DFT results

Al4In2N3P3 in P3m1, #156 by r2SCAN → lattice parameter along the a axis 3.631 angstrom, unit-cell edge length c 17.79 angstrom
IrZr3N in Cmcm, #63, neutral boron at an interstitial site (B_i), 30-atom cell, from the pure elements by r2SCAN → formation enthalpy 0.17 eV
Cs2GeCl5Br in I4mm, #107 by PBEsol → electron band mass 0.56 m0
lutetium(III) phosphate in P4/nbm, #125 by WC → V/N 10.3 Å³/atom [experiment: LuPO4 (I41/amd): volume 11.45 Å³/atom (diffraction)]
GaInZn2Sr (010) surface in Imm2, #44, 8.7 Å film by r2SCAN → vacuum work function 3.65 eV
Zr4RhCo in I422, neutral H interstitial, 24-atom cell, from the pure elements by HSE06 (remark: doubtful: it includes the strain energy of another functional's geometry) → formation enthalpy -0.90 eV
PbGe2Br6 in C2/m, #12, nanosheet, 3 layers by LDA → electron band mass 0.28 m0
NiB4O7 in Cmcm, #63, germanium at the boron position (Ge_B) (site 2 of 2), 12.5% Ge by HSE06 → theoretical highest occupied to lowest unoccupied eigenvalue gap 0.701 eV, total spin moment per cell 3 Bohr magnetons, maximum local spin moment 1.771 Bohr magnetons
CdBeSe2 in Pmc2_1, #26 by PBEsol → bulk elastic modulus 63 GPa
AuSrP (001) surface in P2_13, #198, 13.1 Å film by HISS → theoretical band gap Eg 0.68 eV
Ti2Hf7Ni9 in Cm, #8 by PBEsol → formation energy from the elements -0.41 eV atom⁻¹
InTa7 in Cmmm, #65, mercury at the indium position (Hg_In), 25% Hg by r²SCAN+SOC → density of states N(E) averaged over approximately EF ± 0.4 eV 0.819 states/eV per atom